Simulation summary

Experiment gives BaTiO3 (P4mm) at ambient pressure a smallest direct gap of 3.05 eV (298 K, optical absorption). With GW (G0W0 from PBE), we obtain for orthorhombic perovskite barium titanate (pressure: 10 GPa) a computed smallest direct gap of 3.283 eV.

As measured, unstrained AlN (wurtzite, P63mc) has a band gap of 6.28 eV (300 K). With HSEsol, we obtain for wurtzite aluminum nitride in P6_3mc, no. 186 (at the lattice parameters of GaN) a computed smallest direct gap of 4.807 eV.

With HSE06@PBE, we obtain for Ge2Si in C2/m (at 4 GPa) a computed smallest direct gap of 1.639 eV.

In experiments on SrTiO3 (Pm-3m), the smallest direct gap is 3.77 eV (cubic perovskite, single crystal, 300 K, spectroscopic ellipsometry). Calculations on cubic strontium titanate in Pm-3m, no. 221 with HSEsol yield a computed smallest direct gap of 3.582 eV.

With HSE06@PBE, we obtain for ordered Ga0.8Al0.2P in I-4, no. 82 a computed smallest direct gap of 2.871 eV.

In the lab, unstrained SiO2 (P42/mnm) shows an optical gap of 8.75 eV (single crystal, 290 K, optical absorption threshold). With PBE+D3(BJ), we obtain for high tridymite (silica) (-3% (11-20) biaxial strain, out-of-plane dimension fixed) a computed smallest direct gap of 7.584 eV.

As measured, Mg0.5Zn0.5O (alloy, P63mc) has a band gap of 4.5 eV (film). Calculations on ordered Mg0.5Zn0.5O in P3m1, no. 156 (pressure: 6 GPa) with HSE06@PBE yield a computed smallest direct gap of 3.740 eV.

In the lab, LaGaO3 (Pnma) shows a band gap of 4.4 eV. Calculations on rhombohedral lanthanum gallate in R-3c, no. 167 with HSE06 yield a computed smallest direct gap of 5.157 eV.

With GLLB-SC, we obtain for matlockite-type BaFI a computed smallest direct gap of 6.784 eV.

With HSE06, we obtain for Ge3TiO8 in Cmmm, no. 65 a computed smallest direct gap of 1.675 eV.

With HSE06, we obtain for PbSc2ZrO6 in R32 a computed smallest direct gap of 3.533 eV.

Calculations on InScLa2O6 in P2_1/c, no. 14 (+2.4% equibiaxial strain in (001)) with PBEsol yield a computed smallest direct gap of 4.121 eV.